Calculated properties

r2SCAN predicts that Hg₂La (P6/mmm, No. 191) has a mean atomic volume of 26.5 Å³/atom. As measured, Hg2La (P6/mmm) has a volume of 25.83 Å³/atom (diffraction). r2SCAN predicts that SrAgP (P63/mmc) (remark: without LO-TO splitting) has a top zone-centre optical mode of 241 cm^-1. r2SCAN gives H₄Li₃Na (P4/mmm, No. 123) a ΔHf of -0.38 eV atom⁻¹. r2SCAN+rVV10 predicts that Hg₅K₂Se₆ (P1, No. 1) has a mean atomic volume of 28.4 Å³/atom. r2SCAN+rVV10 predicts that FO₂W (P4/mmm, No. 123) has a photon-energy span of the optically clear window above the lowest-lying plasmon mode of 0.97 eV, a width of the photon-energy range with indefinite permittivity of 0.73 eV, a C*ab of 33, a L* of 82, an a* value of -8 and a b* component in CIE L*a*b* color space of 33. r2SCAN predicts that Se₃Ta₂ (P2₁/m, No. 11) has a width of the photon-energy range with indefinite permittivity of 0.00 eV, a C*ab of 1, a L* of 67, an a* value of -1, a b* component in CIE L*a*b* color space of 0.00 and a minimum principal-axis plasma energy ħω_p,min of 1.41 eV. r2SCAN predicts that CsTaO2F2 (P-62m) has a pressure derivative of the average refractive index (dn/dP) of 15.24 10⁻³ per GPa, a stress-optical constant C_max of 11.25 per TPa, a maximum acousto-optical figure of merit n⁶p²/(ρv³) for longitudinal sound waves of 9.51 10⁻¹⁵ s³/kg and a highest value of the Brillouin figure n⁷p²/(ρv) of 143.2 10⁻⁹ m² s/kg. a learned potential, harmonic, on a structure that the potential relaxed and DFT didn't gives Hg2Nb2O7 (Fd-3m) a lowest zone-center optical phonon frequency (MLIP, imaginary shown as negative) of -140 cm^-1, a MLIP highest zone-center phonon frequency without the non-analytical correction of 898 cm^-1, a lowest vibrational wavenumber among modes that double the unit cell (machine-learned force field, negative when imaginary) of -111 cm^-1, a most negative phonon frequency (MLIP, 0 if no imaginary modes) of -140 cm^-1 and a highest phonon frequency from a machine-learned interatomic potential of 914 cm^-1. r2SCAN predicts that dinickel boride (I4/mcm, No. 140) has a total magnetic moment per atom of 0.00 μB/atom. r2SCAN, from the Fermi surface predicts that CuScSn (F4̄3m, No. 216) has an average plasma frequency of 1.49 eV. r2SCAN+U gives ilmenite-type MnSnO3 (R-3) a theoretical density of 6.08 g/cm³ and a decomposition energy (negative if stable) of 1 meV/atom. r2SCAN+rVV10 predicts that plumbous iodide (Pmmn, No. 59) has a static dielectric constant ε0 of 16.9. Experimentally, PbI2 (P-3m1) has a static permittivity of 20.8 (at 0.5-1 MHz). DD-RSH-CAM gives CdI2-type SiS2 (P-3m1) a theoretical minimum direct energy gap less the fundamental gap with the dielectric-dependent range-separated hybrid DD-RSH-CAM of 0.65 eV. r2SCAN gives LiGaAl (I41/amd) a mean atomic volume of 15.6 Å³/atom. r2SCAN+rVV10 predicts that lithium tetrahydrogallate (I4̄2m, No. 121) has a bulk modulus of 20 GPa. at 0 K, r2SCAN+rVV10 predicts that layered perovskite calcium pyroniobate (P2₁, No. 4) has a largest component of the clamped Pockels tensor of 16.12 pm/V, a constant-strain EO figure of merit n³r in the most favorable direction of 156.7 pm/V and a maximum clamped n³r/ε (ε along the applied field) of 4.99 pm/V. r2SCAN predicts that CaCu4Zn (P-6m2) has a r.m.s. velocity on the Fermi surface of 8.07 10⁵ m/s. r2SCAN predicts that MoN₂Zn (P6₃mc, No. 186) has a bulk modulus of 259 GPa. Boltzmann equation in PET-MAD, on a structure that the potential relaxed and DFT didn't predicts that zinc silicon nitride (I4̄2d, No. 122) (temperature: 300, grain: 20) has a ratio of coherences' conductivity κC to total lattice thermal conductivity at 300 K (Boltzmann equation, machine-learned force field) of 0.0 %, a MLIP-BTE ratio of four-phonon to total scattering for heat-conducting modes at T = 300 K of 4 %, a phonon mean-free-path at a normalised accumulated thermal conductivity of 0.5 at 300 K (Peierls–Boltzmann equation, ML interatomic potential) of 442.9 nm and an average lattice thermal conductivity at 300 K for a grain size of 20 nm (BTE, machine-learning potential) of 6.11 W/(m K). derived from strained cells' stresses (r2SCAN+rVV10) predicts that NaScTe₂ (R3̄m, No. 166) (temperature: 600, bands: hse06, carriers: electrons, doping: 19) has a longitudinal sound velocity of 3.8 km/s. r2SCAN predicts that Chevrel-phase lead molybdenum sulfide has a mean atomic volume of 19.2 Å³/atom. Experiment gives it a volume of 18.63 Å³/atom (diffraction). r2SCAN predicts that CaHPZn (P6₃mc, No. 186) has a theoretical smallest direct band-gap energy Eg,dir of 2.43 eV. r2SCAN predicts that B₂CaNNi₂ (I4/mmm, No. 139) has a phonon-limited resistivity at 300 K along the most conductive direction (r2SCAN) of 24.31 uOhm cm, a maximum-to-minimum directional resistivity ratio from the r²SCAN functional of 1.29, a phonon-limited resistivity at 77 K from the Ziman formula (r2SCAN) of 2.01 uOhm cm, a temperature coefficient of the phonon-limited resistivity at 300 K of 0.46 % per K, a Drude mean free time of electrons at 300 K from the r2SCAN functional of 8.2 fs and a plasma energy ħω_p (r2SCAN) of 4.77 eV. r2SCAN predicts that IrSn₄ (Ccce, No. 68) has an integrated solar absorptance A_sol of an optically flat surface of 40 %, a Q_LSP (−ε′/ε″) at 633 nm of 0.00, a reflectivity at 633 nm of 56 %, a T_vis (daylight, 10 nm thick film) of 15 %, an absolute reflectance anisotropy between polarizations at 633 nm of 3 points and an avg. imaginary dielectric constant from band-to-band transitions (800–2500 nm) of 37.3. r2SCAN gives Cl₅CsLi₄ (Amm2, No. 38) a theoretical band gap of 6.14 eV. r2SCANh gives Bi₃KO₆ (R3, No. 146) a theoretical band gap of 1.91 eV. r2SCAN+rVV10 gives NiS (P4/nmm) a theoretical band gap of 0.00 eV. As measured, NiS (hexagonal NiAs-type, low-temperature phase, P63/mmc) has a band gap of 0.15 eV (single crystal, optical reflectivity). r2SCAN gives Ba2IrNbO6 (P4/mmm) an optical dielectric constant of 7.08, a minimum optical phonon frequency at q = 0 of -195 cm^-1, a wavenumber of the highest vibrational mode at the Brillouin zone center with TO–LO splitting of 773 cm^-1, a largest principal component of the Born dynamical charge on niobium of 9.28 e and a maximum principal refractive index n_max of 2.78. r2SCAN gives As₃IrSi₂ (P2₁/m, No. 11) a theoretical density of 6.62 g/cm³, a decomposition energy (negative if stable) of 164 meV/atom, a crystal binding energy relative to isolated atoms of 4.38 eV atom⁻¹ and a DOS at EF of 0.07 per eV per atom. r2SCAN, of the electrons alone, at long wavelengths predicts that Na₂PtS₂ (Cmc2₁, No. 36) has a n_max − n_min of 0.813 and a RI of 2.398. a symmetry test for piezoelectricity predicts that LaNaSe₂ (R3̄m, No. 166) has a (e31,f²/ε)_max of 0.0 GPa, a hydrostatic piezoelectric coefficient dh of 0.0 pC/N, a maximum shear piezoelectric coefficient of 0.0 pC/N and a maximum thickness-shear mode (TSM) coupling k² of 0.0 %. r2SCAN gives InLi₆Sr (R3̄m, No. 166) a ΔHf of -0.12 eV atom⁻¹.